InPO4·H2O (No. 2) by r2SCAN => net magnetization 0.00 μB/atom
CaGeN (No. 129) by r2SCAN => volume 15.9 A^3/atom
Bi2Al2Cr2O9 (No. 3) by r2SCAN (remark: the magnetic order is undecided) => max. atomic moment 2.33 μB, μ_0M 0.00 T, energy advantage of parallel spin alignment over the best alternative arrangement -33 meV per magnetic atom
Si5Te8I2Br2 (P1) by r²SCAN+D4 => volume 36.9 A^3/atom
RbSbO3 (No. 221) by r²SCANh => theoretical band gap E_g 0.00 eV
Nb4ReRu3 (Im-3m) by PBE => volume 16.1 A^3/atom
Na5Pd6Pb3 (No. 8) by r2SCAN => E_f -0.26 eV/atom
Sr2CuO2F2 (No. 139) by r2SCAN => crystal density 5.19 g/cm³, energy above the convex hull of competing phases 52 meV atom⁻¹, energy of cohesion 5.01 eV/atom
Sr2MnRuO6 (No. 87) by r²SCAN+U => volume 12.0 A^3/atom
BaCu6O8 (No. 65) by r2SCAN => volume 12.5 A^3/atom
Na2CdIrO4 (No. 12) by HSE06 => theoretical band gap E_g 1.22 eV
MnWO4 (I41md) by PBEsol => net magnetization 0.00 μB/atom
BaSrI4 (Pmc21) by r²SCAN+rVV10 => E_f -2.01 eV/atom
RhTaO4 (I41md) by PBE => E_f -1.93 eV/atom
AgPS3 (No. 12) by r²SCAN+D4 => volume 23.4 A^3/atom; vs measured: volume 21.13 Å³/atom (diffraction)
SrLa3Co3C3 (No. 47) by r2SCAN => net magnetization 0.00 μB/atom